Calculated properties

Task: estimate the LDA result for ordered In<sub>1.5</sub>Al<sub>0.5</sub>O<sub>3</sub> (R3) (+1.6% biaxial strain in the (0001) plane).
Answer: lattice constant a 5.378 Å, lattice constant c 13.72 Å, density 6.776 g/cm³, mean distance to the nearest neighbour 1.995 Å, shortest distance from In to its first shell of neighbours 2.107 Å and longest distance from In to its first shell of neighbours 2.269 Å

Task: estimate the PBEsol result for Co8 Fe3 Pd1 (P2/m) (+2% biaxial strain in the (010) plane, other dimensions held).
Answer: mean distance to the nearest neighbour 2.481 Å, shortest distance from Pd to its first shell of neighbours 2.551 Å and longest distance from Pd to its first shell of neighbours 2.604 Å

Task: estimate the PBE result for Bi1 Cl2 Cu1 S1 (Cmcm) (-3% uniaxial strain along [010]) (remark: without LO-TO splitting).
Answer: highest zone-center phonon frequency 310 cm⁻¹

Task: estimate the optB88-vdW result for Ba2 O6 Sn1 Ti1 (Amm2) (+0.8% uniaxial strain along [100]).
Answer: volume 14.3 Å³ per atom

Task: estimate the PBEsol result for O6 Pb2 Ti1 Zr1 (Pmm2) (remark: doubtful: it includes the strain energy of another functional's geometry).
Answer: formation energy -2.47 eV per atom

Q: What does PBE0@PBE give for Bi1 Ge1 Sb3 Te7 (P3m1) (+1.5% biaxial strain in the (0001) plane, other dimensions held) (remark: doubtful: the step to a band edge, which was taken from another method's bands, may not hold here)?
A: The calculated smallest direct gap is 1.106 eV.

Task: estimate the PBE+U result for Hf1 O6 Pb2 Ti1 (Fm-3m) (+0.75% biaxial strain in the (001) plane).
Answer: volume 13.7 Å³ per atom

Q: What does r2SCAN+D3(BJ) give for Cl4 Zr1 (P2/c)?
A: The volume is 27.3 Å³ per atom.
Experiment gives it a volume of 27.82 Å³/atom (diffraction).

Q: What does PBE give for FeB (Pnma) (-1.5% biaxial strain in the (001) plane)?
A: The net magnetic moment is 0.58 μB per atom.
Measurements on unstrained FeB (FeB type, Pnma) find a saturation moment per atom of 0.56 μB (bulk magnetic measurements).

Q: What does PBE give for a 2D sheet of P1 Sb1 (+3% biaxial strain in its plane)?
A: The calculated smallest direct gap is 0.480 eV.

Q: What does PBE give for AuCuNiSn (Pmn21) (+1% uniaxial strain along [001])?
A: The density of states within about 0.2 eV of the Fermi level is 0.457 states/eV per atom, the energy relative to the unstrained cell is 0.301 meV/atom and the uniaxial stress, positive in tension is 0.549 GPa.

Q: What does LDA give for Cu?
A: The density of states within about 0.2 eV of the Fermi level is 0.287 states/eV per atom, the mean Fermi velocity is 11.18 10⁵ m/s, the shear modulus (Hill average) is 63.82 GPa, the Young's modulus (Hill average) is 172.1 GPa, the elastic constant C11 is 232.9 GPa and the elastic constant C12 is 167.7 GPa.
Experiment gives Cu (Fm-3m) a shear modulus of 48.3 GPa (fcc), a Young's modulus of 117 GPa (bulk material), a C11 of 168.4 GPa (single crystal, 300 K) and a C12 of 121 GPa (fcc, single crystal, 298 K).

Q: What does PBE0+D3(BJ) give for S4 Se1 Te1 Zn6 (P3m1)?
A: The calculated smallest direct gap is 1.881 eV.

Q: What does PBEsol give for La2ScFeO6 (R-3) (at 5 GPa)?
A: The net magnetic moment is 0.10 μB per atom.

Task: estimate the revTPSS result for a sheet of C (+1% biaxial strain in its plane).
Answer: energy relative to the unstrained cell 6.467 meV/atom and mean in-plane stress, positive in tension 3.976 N/m

Q: What does PET-OMAD-S (machine-learned potential) give for Ge1 Ir1 Pd1 (P4/nmm)?
A: The lowest optical phonon at the zone centre (negative if imaginary) is 32.93 cm⁻¹.

Task: estimate the PBEsol result for ordered ZnS<sub>0.5</sub>Se<sub>0.5</sub> (R3m) (+2.4% uniaxial strain along [0001], other dimensions held).
Answer: energy relative to the unstrained cell 4.376 meV/atom and uniaxial stress, positive in tension 2.999 GPa

Task: estimate the PBE result for AlB2-type HfB2 (P6/mmm) (at 16 GPa).
Answer: volume 9.3 Å³ per atom
In the lab, HfB2 (P6/mmm) at ambient pressure shows a volume of 9.90 Å³/atom (diffraction).

Q: What does LDA give for Ir3 O8 Rh1 (Cmmm) (-1% biaxial strain in the (001) plane)?
A: The longest distance from O to its first shell of neighbours is 1.978 Å and the strain normal to the (001) plane is 0.679 %.

Q: What does PBE+U give for Fe3 Li4 Ni1 O8 (R-3m)?
A: The formation energy is -1.84 eV per atom.

Q: What does PBE give for Ge2 N4 Si1 (R3m) (-0.75% biaxial strain in the (0001) plane)?
A: The lattice constant a is 5.714 Å, the lattice constant c is 14.11 Å, the density is 5.727 g/cm³, the mean distance to the nearest neighbour is 1.873 Å, the shortest distance from Si to its first shell of neighbours is 1.803 Å and the longest distance from Si to its first shell of neighbours is 1.946 Å.

Q: What does PBE+D3(BJ) give for As1 F1 Li1 N1 (R3m) (remark: without LO-TO splitting)?
A: The highest zone-center phonon frequency is 614 cm⁻¹.

Task: estimate the r²SCAN result for Al2 Rh1 Ru1 (P4/mmm) (at 12 GPa).
Answer: calculated band gap 0.00 eV

Task: estimate the PBEsol result for wurtzite GaAs (P6<sub>3</sub>mc).
Answer: lattice constant a 3.990 Å, lattice constant c 6.577 Å, density 5.299 g/cm³ and mean distance to the nearest neighbour 2.448 Å
As measured, it has a = 3.989, c = 6.564 Å (powder). As measured, GaAs (F-43m) has a density of 5.32 g/cm³ (semi-insulating).

Task: estimate the r²SCAN result for Ta3AlC2 (P63/mmc) (-0.75% uniaxial strain along [0001]).
Answer: calculated band gap 0.00 eV

Task: estimate the LDA result for Mn1 O4 V1 (Cmcm) (+3% uniaxial strain along [100], other dimensions held).
Answer: density of states within about 0.4 eV of the Fermi level 0.436 states/eV per atom, spin polarisation near the Fermi level -66.68 %, largest spin moment on one atom 1.958 μB and uniaxial stress, positive in tension 7.881 GPa

Q: What does EAM (force field) give for Al2Cu (I4/mmm) (at 9 GPa)?
A: The volume is 12.8 Å³ per atom.
Experimentally, Al2Cu (I4/mcm) at ambient pressure has a volume of 14.96 Å³/atom (diffraction).

Task: estimate the r²SCAN result for 27R-SiC (+3% biaxial strain in the (0001) plane).
Answer: lattice constant a 3.169 Å, lattice constant c 67.66 Å, density 3.054 g/cm³, mean distance to the nearest neighbour 1.895 Å, shortest distance from C to its first shell of neighbours 1.892 Å and longest distance from C to its first shell of neighbours 1.931 Å
When unstrained SiC (27R, R3m) is measured, a = 3.08, c = 68 Å and the density is 3.21 g/cm³.

Task: estimate the PBEsol result for Al2 As3 Ga1 In1 Sb1 (Cm) (Cm order with 46% unlike pairs) (remark: doubtful: it relaxed to a cell whose proportions differ from the given one's by over 8%).
Answer: energy relative to the Cm order with 54% unlike pairs 0.259 meV/atom

Q: What does PET-OMat-S+D3(BJ) (machine-learned potential) give for Al1 B1 In1 N3 (P2<sub>1</sub>)?
A: The lowest optical phonon at the zone centre (negative if imaginary) is 141.4 cm⁻¹.

Q: What does PBEsol give for Ga3 O6 Sc1 (Cm)?
A: The mean distance to the nearest neighbour is 1.922 Å, the lattice constant b is 3.054 Å and the mean distance from the Sc site to its 6 nearest neighbours is 2.115 Å.

Task: estimate the r²SCAN result for Al3 As5 Ga3 Sb1 (Cm) (-1% biaxial strain in the (001) plane).
Answer: volume 23.5 Å³ per atom